PoTe5Y4 (space group Pmc2_1); r2SCAN+rVV10; shear modulus G: 30 GPa; tensile modulus: 77 GPa
Mg2Cu (space group Fddd), (001) surface; r2SCAN; work function Φ: 3.62 eV
Sr3Ru4O12 (space group I4/mmm); r2SCAN; enthalpy of formation: -1.81 eV per atom
Cs2K2MgIn2As4 (space group Pccm), (100) surface; r2SCAN+rVV10; ionization energy (IE) calculated with a semilocal XC functional: 2.47 eV; electron affinity χ from a semilocal functional: 1.29 eV
InNTi2 (space group P6_3/mmc); r2SCAN; bulk modulus K: 151 GPa
AgAuCuTaTe4 (space group P-42m); r2SCAN+rVV10; enthalpy of formation: -0.23 eV per atom
Ca2HfO4 (space group P4122); r2SCAN; net magnetization: 0.00 Bohr magnetons per atom
TiGaSb (space group P4/nmm); r2SCAN (remark: the magnetic order is undecided); largest atom-resolved magnetic moment: 0.36 Bohr magnetons; magnetisation μ0M: 0.10 T; abs(P(EF)): 1 %; energy of the lowest non-ferromagnetic order relative to the ferromagnetic state: 3 meV per magnetic atom
Pb4La4Th5O20 (space group Cmcm); r2SCAN; D_calc: 6.67 g/cm^3; cohesive energy of the solid: 6.69 eV per atom
RaZn7Sc16O32 (space group P-43m); r2SCANh; enthalpy of formation: -3.24 eV per atom
Ba6Pd5(02-21) surface (space group R-3); r2SCAN; surface energy: 0.46 J m-2
AsMgNb7O32V7 (space group P1); r2SCAN+U; enthalpy of formation: -2.70 eV per atom
Be4MgO5 (space group I-4); HSE06; computed energy gap: 8.11 eV
Al7As7Si4 (space group P3m1); r2SCAN; mean atomic volume: 22.3 Å³ per atom
AlB2EuGa6Ge5H8Na7O24 (space group P1); r2SCAN (remark: the magnetic order is undecided); net magnetization: 0.13 Bohr magnetons per atom
YTaO4 (space group I41/amd); r2SCAN; mean atomic volume: 14.6 Å³ per atom; vs observed: YTaO4 (P2/c): volume 12.25 Å³/atom (diffraction)